DFT results

r2SCAN predicts that Cu2CaO2 [I4_1/amd, no. 141] has a bulk elastic modulus of 92 GPa. r2SCAN predicts that Bi2Cd2AgNa3O [Immm, no. 71] has a bulk elastic modulus of 34 GPa. r2SCAN predicts that Ni4NaO8 [C2/m, no. 12] has a bulk elastic modulus of 150 GPa. r2SCAN+U gives Nb2Mn2Zn2O9 [P-3c1, no. 165] a bulk elastic modulus of 149 GPa. r2SCAN predicts that W4TiSi3 [I4/mcm, no. 140] has a bulk elastic modulus of 261 GPa. r2SCAN gives AlIrMn2 [P4/mmm, no. 123] a bulk elastic modulus of 152 GPa. r2SCAN predicts that CrZn7Li12Si4O24 [Pm, no. 6] has a bulk elastic modulus of 90 GPa. r2SCAN predicts that Be3CrN4 [Pmn21] has a bulk elastic modulus of 204 GPa. r2SCAN gives GaMn2Zr3N [Fd-3m, no. 227] a bulk elastic modulus of 128 GPa. r2SCAN predicts that MgS [F-43m] has a bulk elastic modulus of 60 GPa. Experimentally, MgS (Fm-3m) has a bulk modulus of 78.9 GPa. r2SCAN+U predicts that AlCr4SiS8 [P21] has a bulk elastic modulus of 60 GPa. r2SCAN+U predicts that BeMn2F6 [I41/acd] has a bulk elastic modulus of 105 GPa. r2SCAN predicts that Co9H5 [I4/mmm, no. 139] has a bulk elastic modulus of 223 GPa. r2SCAN gives CaF2 [P4/mmm] a bulk elastic modulus of 87 GPa. In the lab, CaF2 (cubic, Fm-3m) shows a bulk modulus of 82.7 GPa (single crystal). r2SCAN gives MnP-type NiSi a bulk elastic modulus of 181 GPa. When it is measured, the bulk modulus is 165 GPa (powder, 300 K, synchrotron X-ray diffraction in a diamond anvil cell). r2SCAN predicts that AlPO4 [I-4, no. 82] has a bulk elastic modulus of 21 GPa. In experiments on AlPO4 (berlinite, P3121), the bulk modulus is 36 GPa (single crystal, isothermal, pressure derivative assumed 4, static compression). r2SCAN+rVV10 predicts that LiC3F18P [P-1, no. 2] has a bulk elastic modulus of 7 GPa. r2SCAN gives CaSc2GaZrN5 [P3m1] a bulk elastic modulus of 184 GPa. r2SCAN+U predicts that Zn7Fe22O40 [Cm] has a bulk elastic modulus of 170 GPa. r2SCAN gives AlHfMn2 [Fm-3m, no. 225] a bulk elastic modulus of 91 GPa. r2SCAN+rVV10 gives PO2F [P2_1, no. 4] a bulk elastic modulus of 25 GPa. r2SCAN gives GaMn2Ge [I4mm, no. 107] a bulk elastic modulus of 63 GPa. r2SCAN gives SnZnCu [F-43m, no. 216] a bulk elastic modulus of 86 GPa. r2SCAN predicts that Ru2BaO7 [Ama2, no. 40] has a bulk elastic modulus of 56 GPa.